1. NbCrAlC (niobium chromium aluminum carbide) in P-6m2, (11-20) plane strained biaxially by +2.4%: r2SCAN density of states within about 0.2 eV of the Fermi energy 0.661 states/eV per atom, strain energy per atom 17.08 meV atom⁻¹, mean in-plane stress σ_∥ (positive = tensile) 8.663 GPa
2. RuCoPtSi₆ (ruthenium cobalt platinum silicide) in Imm2, (100) plane strained biaxially by +1.5%: PBEsol density of states within about 0.2 eV of the Fermi energy 0.232 states/eV per atom, strain energy per atom 5.751 meV atom⁻¹, mean in-plane stress σ_∥ (positive = tensile) 4.167 GPa
3. Pb₂CaMoO₆ (lead calcium molybdenum oxide) in Fm-3m: WC (remark: doubtful) harmonic average of the effective mass of holes over crystal directions 1.897 m_e
4. WMo₂S₆ (tungsten molybdenum sulfide) in Cm, uniaxially strained by +1.5% along [010]: MACE-MPA-0+D3(BJ) (machine-learned potential) strain energy per atom 3.290 meV atom⁻¹, applied uniaxial stress (σ > 0 for tension) 3.927 GPa
5. CaMg2Bi2 in P-3m1, +1% uniaxial strain along [1-100], other dimensions held: PET-OMat-S (machine-learned potential) strain energy per atom 0.600 meV atom⁻¹, applied uniaxial stress (σ > 0 for tension) 0.626 GPa
6. In7GaAs6Sb2 in Pm: PET-OMat-S (machine-learned potential) enthalpy of formation -0.20 eV atom⁻¹
7. TiGe (titanium germanide) in Fm-3m: LDA bulk elastic modulus 129 GPa
8. Ti in Im-3m: vdW-DF-cx average volume per atom 16.7 Å3/atom [expt.: volume = 17.68 Å³/atom (298 K, diffraction)]